* ordered ZnSe0.75Te0.25 (space group Cm), +3% uniaxial strain along [010]: PBE energy relative to the unstrained structure 4.469 meV/atom, uniaxial tensile stress (negative in compression) 1.947 GPa
* YAlN2 (space group R-3m): mBJ calculated energy band gap 1.6 eV
* Mg3Al2N4 (space group C2/c), +2.4% uniaxial strain along [100]: r²SCAN a-axis lattice constant 10.10 angstrom, lattice constant b 7.162 angstrom, unit cell dimension c 5.431 angstrom, density 3.092 g/cm^3, average nearest-neighbor distance ⟨d_NN⟩ 1.968 angstrom, shortest Mg nearest-neighbour distance 2.120 angstrom [experimental value: unstrained Mg3Al2N4 (hexagonal): density = 3.05 g/cm³]
* Cs2Pb2Cl3Br3 (space group P-4m2), at 1 GPa: PBEsol a-axis lattice constant 5.672 angstrom, unit cell dimension c 11.37 angstrom, density 4.660 g/cm^3, average nearest-neighbor distance ⟨d_NN⟩ 3.047 angstrom, shortest Cl nearest-neighbour distance 2.761 angstrom, first-shell Cl bond distance (max.) 2.837 angstrom
* HfSnSi2O8 (space group I-4m2), -3.6% biaxial strain in the (001) plane: MACE-MPA-0 (machine-learned potential) (remark: without LO-TO splitting) maximum zone-center phonon frequency (no LO-TO splitting) 1032 cm⁻¹
* Ba2ScTaO6 (space group P4/mmm), -2.4% biaxial strain in the (001) plane: PBE calculated smallest valence-to-conduction band gap at the same k-point 1.269 eV [experimental value: unstrained Ba2ScTaO6 (Fm-3m): band gap = 4.66 eV (powder, diffuse reflectance)]
* SnPtS2Se2 (space group P3m1), +3.38% shear strain between [11-20] and [0001]: PBE+D3(BJ) average nearest-neighbor distance ⟨d_NN⟩ 2.537 angstrom, shortest S nearest-neighbour distance 2.435 angstrom, first-shell S bond distance (max.) 2.622 angstrom
* CoNiMo2O8 (space group C2/m): PBE+U a-axis lattice constant 9.748 angstrom, lattice constant b 8.870 angstrom, unit cell dimension c 7.741 angstrom, lattice angle β of the conventional cell 113.8 deg